Calculated properties

DFT-r2SCAN run on Nb5Te4 in I4/m finished: cell volume per atom = 22.2 A^3/atom [experiment: volume 21.63 Å³/atom (diffraction)]
DFT-r2SCAN run on Ti4In3B2 in C2/m finished: cell volume per atom = 16.5 A^3/atom